Calculated properties

| Formula | Symmetry | Case | Functional | V/N [Å^3/atom] | measured |
|---|---|---|---|---|---|
| PbZn$_{11}$P$_4$I$_{12}$ | Pm | - | r2SCAN+rVV10 | 30 | - |
| RePoS | F-43m | - | r2SCAN | 23 | - |
| NbRhP | Pnma | - | r2SCAN | 14 | - |
| NbSCl$_3$ | P2/c | - | r2SCAN+D4 | 25 | - |
| BiCuTe$_2$ | P3m1 | - | r2SCAN | 30 | - |
| CdSnSiS$_4$ | I$\bar{4}$ | - | r2SCAN+rVV10 | 23 | - |
| Tl2TaNbSe4 | P-6m2 | - | r2SCAN | 23 | - |
| ZnV$_2$MoO$_9$ | P4/n | - | r2SCAN | 14 | - |
| MgAl$_3$Te$_4$I | P$\bar{3}$m1 | - | r2SCAN+rVV10 | 32 | - |
| RaRu$_2$Sb$_2$ | I4/mmm | - | r2SCAN+rVV10 | 25 | - |
| ordered Ga$_{0.5}$Al$_{0.5}$Cl$_2$ | Pnna | - | r2SCAN+rVV10 | 26 | - |
| Mg2Ga2Al | Fdd2 | - | r2SCAN | 19 | - |
| NbRhSi | Pnma | - | r2SCAN | 15 | volume = 14.48 Å³/atom (diffraction) |
| Rb2LiRhH6 | P-3m1 | - | r2SCAN+rVV10 | 15 | - |
| orthorhombic PdS$_2$ | - | - | r2SCAN+rVV10 | 19 | volume = 18.99 Å³/atom (diffraction) |
| Mg$_2$HgIn | I4/mmm | no spin | r2SCAN | 22 | - |